Calculated properties

AlHf₄C₂ (space group Cmcm) | r2SCAN+rVV10 | calculated band gap 0.00 eV
LaSb₃O₉ (space group Cmcm) | r2SCAN+D4 | calculated band gap 2.52 eV
ZnCsI₃ (space group Cmc2₁), start: r²SCAN | GW (G0W0@r2SCAN) | calculated band gap 5.11 eV
Al₂SrO₄ (space group P6₃) | HSE06 | calculated band gap 5.83 eV; vs experimental value: Al2SrO4 (P21): optical gap = 6.5 eV (onset of fundamental absorption in VUV spectra)
ScNdBr₃ (space group C2/m) | DD-r2SCANH (remark: 4f levels left out) | calculated band gap 1.21 eV
inverse spinel Ga₂NiO₄ (space group Imma) | HSE06 | calculated band gap 3.11 eV; vs experimental value: Ga2NiO4 (alloy, Fd-3m): band gap = 3.8 eV (film, spectroscopic ellipsometry)
Be2SnGeP4 (space group I-4) | DD-RSH-CAM with spin-orbit coupling | calculated band gap 1.66 eV
AlZn₂O₂N (space group Cmc2₁) | DD-RSH-CAM with spin-orbit coupling | calculated band gap 4.13 eV
BeCu₂SiTe₄ (space group I4̄) | r2SCAN | calculated band gap 0.82 eV
Zn₄TeSe₃ (space group Pmn2₁) | DD-r2SCANH with spin-orbit coupling | calculated band gap 2.58 eV
CaGe₂O₅ (space group Cmce) | r2SCAN | calculated band gap 3.15 eV
Hg₂GeSiP₄ (space group I4̄) | an optimally tuned hybrid with spin-orbit coupling | calculated band gap 1.26 eV